Q: What does r²SCAN+rVV10 give for ZnSc2Te4 in Fd-3m?
A: The dip position in the reflection spectrum is 400 nm and the dip reflectance is 28 %.

Q: What does HSE06 give for BaLa2TiN4 in Cmcm?
A: The computed direct band gap is 2.06 eV and the computed Eg (with SOC) is 1.95 eV.

Task: estimate the r2SCAN result for Bi2Si2O7 in C2/m.
Answer: principal EFG component Vzz at the Bi site 15.2 ×10²¹ V/m², EFG asymmetry (Bi) 0.55, magnitude of the Bi quadrupole coupling constant 155 MHz, max. NQR freq. (Bi) 25.1 MHz, principal EFG component Vzz at the Si site 1.77 ×10²¹ V/m² and EFG asymmetry (Si) 0.76

Task: estimate the r²SCAN+rVV10 result for K3Na2SnAs3 in Cmce.
Answer: density-of-states mass of conduction electrons 0.19 m_0, effective density of states for electrons at T = 300 K 2.1e+18 per cm³, gap to the next-higher conduction band 0.32 eV, mh* 2.2 m_0, m*_DOS,h 3.5 m_0 and effective density of states in the valence band at 300 K 1.7e+20 per cm³

Task: estimate the r2SCAN result for MgAu2Al in P4/mmm.
Answer: interband part of Im ε(ω) at a photon energy of 0.5 eV 24, interband part of Im ε(ω) at a photon energy of 0.75 eV 26, interband part of Im ε(ω) at a photon energy of 1 eV 34, interband part of Im ε(ω) at a photon energy of 1.25 eV 45, interband part of Im ε(ω) at a photon energy of 1.5 eV 36 and interband part of Im ε(ω) at a photon energy of 2 eV 22

Task: estimate the r2SCAN result for FeB-type NdPt.
Answer: mean atoms-in-molecules (AIM) charge on Nd 1.55 e and mean atoms-in-molecules (AIM) charge on Pt -1.55 e

Task: estimate the r²SCAN+rVV10 result for C5H2AgN5 in Pna2_1.
Answer: n(H 1s) per atom summed over filled states 0.5 and occupied H 1s band center relative to the valence band maximum -8.11 eV

Task: estimate the r2SCAN result for CaRuO3 in R-3c.
Answer: average interband contribution to Im(ε) in the 800–2500 nm range 4.5

Q: What does r2SCAN give for Sc8Ru2Ga in Imm2?
A: The principal EFG component Vzz at the Ru site is 6.65 ×10²¹ V/m², the EFG asymmetry (Ru) is 0.50, the magnitude of the Ru quadrupole coupling constant is 74.0 MHz, the max. NQR freq. (Ru) is 21.2 MHz, the principal EFG component Vzz at the Ga site is -2.45 ×10²¹ V/m² and the EFG asymmetry (Ga) is 0.75.

Task: estimate the r2SCAN result for 99Ru Mössbauer spectroscopy of La2Ni3RuSn4 in P-4m2.
Answer: Ru IS vs. Ru metal -0.48 mm/s, Ru Mössbauer quadrupole coupling constant e²qQ -0.27 mm/s, principal EFG component Vzz at the Ru site -3.53 ×10²¹ V/m² and EFG asymmetry (Ru) 0.00

Task: estimate the r2SCAN result for Rb3PdF5 in P4/mbm.
Answer: density-of-states mass of conduction electrons 35 m_0, effective density of states for electrons at T = 300 K 5.2e+21 per cm³, gap to the next-higher conduction band 0.00 eV, mh* 43 m_0, m*_DOS,h 40 m_0 and effective density of states in the valence band at 300 K 6.4e+21 per cm³

Task: estimate the r2SCAN result for Sc6CoCu5 in Immm.
Answer: formation energy -0.27 eV per atom

Task: estimate the r2SCAN result for Ca2Ni2Sn in Immm.
Answer: mean atoms-in-molecules (AIM) charge on Ca 1.32 e, mean atoms-in-molecules (AIM) charge on Ni -0.88 e and mean atoms-in-molecules (AIM) charge on Sn -0.87 e

Task: estimate the r2SCAN result for W4Co2C in Fd-3m.
Answer: principal EFG component Vzz at the Co site -0.70 ×10²¹ V/m², EFG asymmetry (Co) 0.00, magnitude of the Co quadrupole coupling constant 7.06 MHz, max. NQR freq. (Co) 1.51 MHz, principal EFG component Vzz at the C site -0.11 ×10²¹ V/m² and EFG asymmetry (C) 0.00

Task: estimate the r²SCAN+U result for Cr2TaO6 in P-31m.
Answer: real part ε1 of the complex permittivity for 633 nm light 5.8 and ε″(633 nm) 1.3

Q: What does r2SCAN give for the 193Ir Mössbauer spectrum of Mg2FeIr5B2 in P4/mbm?
A: The average isomer shift relative to Ir metal is -0.18 mm/s.

Q: What does r2SCAN give for La6Mg2CoN in I4/m?
A: The mean atoms-in-molecules (AIM) charge on La is 0.91 e, the mean atoms-in-molecules (AIM) charge on Mg is -1.01 e, the mean atoms-in-molecules (AIM) charge on Co is -1.61 e and the mean atoms-in-molecules (AIM) charge on N is -1.81 e.

Task: estimate the r2SCAN result for Ni3Ir in C2/m.
Answer: unscreened free-carrier plasma energy ħω_p 5.46 eV, lowest unscreened intraband plasma energy over electric-field directions 3.82 eV, plasmonic FOM (−Re ε/Im ε) at 633 nm 0.55, fraction of incident sunlight absorbed by an opaque specimen 27 %, VLT (10 nm film) 15 % and average interband contribution to Im(ε) in the 800–2500 nm range 70

Task: estimate the r²SCAN shifted to the HSE06 gap result for K2Na2Eu4Ta2O13 in C2/c.
Answer: refractive index at 589 nm in a direction 42° from the a axis 1.88, n (λ = 589 nm, E at 15° to c) 1.91 and b-axis refractive index at 589 nm 1.91

Q: What does r²SCAN+rVV10 give for C10H11NO4 in P-1?
A: The n(N 2p) per atom summed over filled states is 3.4 and the occupied N 2p band center relative to the valence band maximum is -6.17 eV.

Q: What does r²SCAN+U+rVV10 give for CsMoCl6 in R3m?
A: The n(Cs 5p) per atom summed over filled states is 6.0, the occupied Cs 5p band center relative to the valence band maximum is -6.20 eV, the n(Mo 4d) per atom summed over filled states is 4.4, the n(Cl 3p) per atom summed over filled states is 5.4 and the occupied Cl 3p band center relative to the valence band maximum is -1.95 eV.

Q: What does r²SCAN+rVV10 give for AgPdTe4 in P2/m?
A: The reflectance at a wavelength of 450 nm is 73 %, the reflectance at a wavelength of 550 nm is 73 %, the reflectance at a wavelength of 633 nm is 74 % and the reflectance at a wavelength of 650 nm is 74 %.

Task: estimate the r²SCAN shifted to the HSE06 gap result for GdTa3O9 in P-1.
Answer: refractive index at 589 nm nearly normal to the ac plane 2.15, n (λ = 589 nm, E at 10° to c) 2.16 and refractive index at 589 nm in a direction 6° from the a axis 2.17

Q: What does r²SCAN+rVV10 give for RbLiBeI4 in P21/m?
A: The mean atoms-in-molecules (AIM) charge on Rb is 0.85 e, the mean atoms-in-molecules (AIM) charge on Li is 0.90 e, the mean atoms-in-molecules (AIM) charge on Be is 1.62 e and the mean atoms-in-molecules (AIM) charge on I is -0.84 e.

Q: What does HSE06 give for YMO in P2_1/c?
A: The computed band gap is 3.14 eV.
Measurements on YMnO3 (P63cm) find an optical gap of 1.35 eV (powder, absorption edge).

Task: estimate the r2SCAN result for LiMg(NH3)2(BH4)3 in P6_3/m.
Answer: n(B 2p) per atom summed over filled states 2.8, occupied B 2p band center relative to the valence band maximum -0.93 eV, n(N 2p) per atom summed over filled states 4.4, occupied N 2p band center relative to the valence band maximum -3.82 eV, n(H 1s) per atom summed over filled states 0.8 and occupied H 1s band center relative to the valence band maximum -2.77 eV

Task: estimate the r2SCAN result for Nb3V3Sn2 in R32.
Answer: mean atomic volume 17.1 Å3/atom

Task: estimate the r2SCAN result for EuIrIn4 in Cmcm.
Answer: shortest Ir–In distance 2.66 Å, nearest-neighbour spacing d(In–In) 2.99 Å and shortest Eu–In distance 3.31 Å

Task: estimate the r²SCAN+rVV10 result for Sr2AgSb in Amm2.
Answer: interband part of Im ε(ω) at a photon energy of 0.5 eV 16, interband part of Im ε(ω) at a photon energy of 0.75 eV 11, interband part of Im ε(ω) at a photon energy of 1 eV 6.5, interband part of Im ε(ω) at a photon energy of 1.25 eV 7.1, interband part of Im ε(ω) at a photon energy of 1.5 eV 9.4 and interband part of Im ε(ω) at a photon energy of 2 eV 13

Q: What does r2SCAN give for Cu2(CH4N2S)(CN)2 in P2_1?
A: The n(Cu 3d) per atom summed over filled states is 9.7, the occupied Cu 3d band center relative to the valence band maximum is -1.53 eV, the n(C 2p) per atom summed over filled states is 2.4, the occupied C 2p band center relative to the valence band maximum is -5.13 eV, the n(N 2p) per atom summed over filled states is 3.9 and the occupied N 2p band center relative to the valence band maximum is -5.89 eV.

Task: estimate the r2SCAN result for LaMgNi2P2 in P-3m1.
Answer: C11 235 GPa, C12 76.3 GPa, C13 92.1 GPa, C33 109 GPa, C44 66.9 GPa and C14 29.2 GPa

Task: estimate the r2SCAN result for monoclinic strontium chromate.
Answer: electron effective mass 9.60 m_0